DFT results

In experiments on O4 Pb1 Sr2 (Pbam), the optical gap is 1.75 eV (roughly, at room temperature, by diffuse reflectance, on a powder). With DFT (PBEsol), we obtain for O4 Pb1 Sr2 in #139 a calculated band gap of 1.43 eV.
Calculations on La1 O4 Ta1 in #61 (+2.4% biaxial strain in the (001) plane, other dimensions held) with hybrid DFT (HSE06) yield a calculated band gap of 4.51 eV.
With SCAN0, we obtain for SiSn in F-43m (+0.75% biaxial strain in the (111) plane) a calculated band gap of 1.72 eV.
With BEEF-vdW, we obtain for Au1 Fe1 Pd2 in #123 (spins up-up-down) a calculated band gap of 0.00 eV.